Calculated properties

We ran BLYP on Cs2S4Sn2Sr (C2/m) and found that its computed smallest direct gap is 1.135 eV.
We ran MS1 on Al4AsGa4PSb6 (Cm) (remark: doubtful: it includes the strain energy of another functional's geometry) and found that its energy of mixing from Ga2Al2AsSb3 and Ga2Al2PSb3 in the P3m1 structure is -0.476 meV/atom.
When Nb3Ru (Pm-3n) is calculated with r2SCAN meta-GGA, the density of states within about 0.4 eV of the Fermi level is 0.700 states/eV per atom.
When a Sb atom occupying a Bi lattice site in Bi2Pd (Fm-3m) (site fraction 1/16) is calculated with HSE06 hybrid DFT, the substitution energy is 0.0 eV.
When ZrHf2Ta2Co (I-4m2) is calculated with HSE06 hybrid DFT (remark: doubtful), the largest spin moment on one atom is 1.700 μB.
We ran HSE06 hybrid DFT on Br2Cr (P42/mnm) and found that its net moment is 1.3 μB per atom.
We ran HSE06 hybrid DFT on the (10-10) CaCu2Ge surface (P63/mmc) (film thickness 7.1 Å) (remark: doubtful: it includes the strain energy of another functional's geometry) and found that its surface energy is 1.1 J/m².
When the (110) Bi2F8Fe surface (C2/m) (film thickness 11.5 Å) is calculated with HSE06 hybrid DFT, the computed band gap is 3.3 eV.
We ran HSE06 hybrid DFT on a neutral Ni vacancy (next to 11 Ni and 1 Sb) in Ni8Sb (I4/mmm) (27-atom cell) and found that its density of states within about 0.4 eV of the Fermi level is 0.256 states/eV per atom, its spin polarisation near the Fermi level is -2.95 %, its net spin moment of the cell is 17.97 μB and its largest spin moment on one atom is 1.081 μB.
We ran r2SCAN meta-GGA on the (100) surface of MoPt5 (Cmmm) (7.8 Å film) and found that its density of states within about 0.2 eV of the Fermi level is 0.915 states/eV per atom.
When a sheet of Mo2S2SeTe is calculated with HISS (remark: doubtful), the ionization potential is 5.6 eV.
We ran r2SCAN+rVV10 on the (110) AlCuNbNi surface (F-43m) (film thickness 4.2 Å) and found that its density of states within about 0.2 eV of the Fermi level is 0.986 states/eV per atom.
When a neutral Hg-on-In antisite in RbHg2InTe4 (I222) (32-atom cell) is calculated with DD-r2SCANH, the computed widest gap near the Fermi level is 1.435 eV and the largest spin moment on one atom is 0.151 μB.
When a Ra atom occupying a Cs lattice site in Br6Cs2FeNa (I4/mmm) (site fraction 1/6) is calculated with DFT (PBEsol) (remark: not the ground state), the net spin moment of the cell is 14 μB and the largest spin moment on one atom is 3.769 μB.
We ran MS1 on a Pd atom occupying a Ga lattice site in 3R-AgGaO2 (site fraction 1/7) and found that its computed widest gap near the Fermi level is 0.816 eV and its computed gap between filled and empty levels is 0.000 eV. As measured, undoped AgGaO2 (3-layer polytype, R-3m) has a band gap of 2.5 eV (powder, diffuse reflectance).
We ran HISS on the (110) surface of Hf3GaN (Cmcm) (6.4 Å film) and found that its density of states within about 0.2 eV of the Fermi level is 0.439 states/eV per atom.
When a thin (110)-oriented layer of BaS3V (roughly 11 Å in thickness, outermost S sites occupied by O) is calculated with DFT (PBEsol), the work function is 3.2 eV.
When a neutral vacancy on the S sublattice (next to 3 Hg and 1 Zn) in CdHg6S8Zn (P-42m) (cell size N_atoms = 32) is calculated with r2SCAN meta-GGA, the mean outward shift of the defect site's first shell of neighbours is -0.287 Å and the largest shift of a host atom is 0.812 Å.
When C2SeTeZr4 (P-6m2) is calculated with r2SCAN+SOC, the density of states within about 0.4 eV of the Fermi level is 0.240 states/eV per atom.
When a neutral Ga-on-Mg antisite (next to 4 Ga and 8 Mg) in Mg6GaSn (P4/mmm) (32-atom cell) is calculated with DFT (PBEsol), the density of states within about 0.4 eV of the Fermi level is 0.379 states/eV per atom.
We ran PET-OMat-S (machine-learned potential) on a Ga atom occupying a Ge lattice site in kesterite-type Cu2GeS4Zn (site fraction 1/4) and found that its substitution energy is -0.9 eV.
We ran DFT-LDA on Cr3Si-type PtV3 and found that its density of states within about 0.4 eV of the Fermi level is 1.203 states/eV per atom.
When As3SbY4 (Cmmm) is calculated with rMS-RPBEl, the density of states within about 0.4 eV of the Fermi level is 0.122 states/eV per atom.
We ran TASK on Rb2Ag2HfTe4 (C222) and found that its hole mass (harmonic mean over directions) is 0.817 m_e.
We ran PET-OMat-S (machine-learned potential) on Nb7NiZr (Imm2) and found that its transverse speed of sound in a polycrystal is 1.837 km/s and its elastic Debye temperature is 237.0 K.
When a Sn atom occupying an In lattice site (site 2 of 3) in AuBiIn4Ni6 (P-6m2) (site fraction 1/12) is calculated with PET-OMat-S (machine-learned potential), the substitution energy is -0.1 eV.
We ran HSE06@PBE on the (110) CdS3Zn2 surface (Cmc21) (film thickness 11.7 Å) and found that its computed smallest direct gap is 3.177 eV.
We ran HSE06 hybrid DFT on a (110) film of MgZr2Pt (about 12 Å thick, with Cd for the outermost Mg) and found that its work function is 4.0 eV.
We ran HSE06 hybrid DFT on a Li atom occupying a Co lattice site in CoV3 (Pm-3n) (site fraction 1/8) and found that its density of states within about 0.4 eV of the Fermi level is 0.612 states/eV per atom.
We ran r2SCAN meta-GGA on the (110) Heusler Cu2ErIn surface (film thickness 4.6 Å) and found that its density of states within about 0.2 eV of the Fermi level is 1.089 states/eV per atom, its spin polarisation near the Fermi level is -56.91 % and its largest spin moment on one atom is 2.633 μB.
When C3GaV4 (P63/mmc) is calculated with DFT (PBEsol), the density of states within about 0.4 eV of the Fermi level is 0.405 states/eV per atom.
We ran DFT (PBEsol) on a Pt atom occupying a Pd lattice site in Ge2La2Pd (C2/m) (site fraction 1/6) and found that its density of states within about 0.4 eV of the Fermi level is 0.655 states/eV per atom.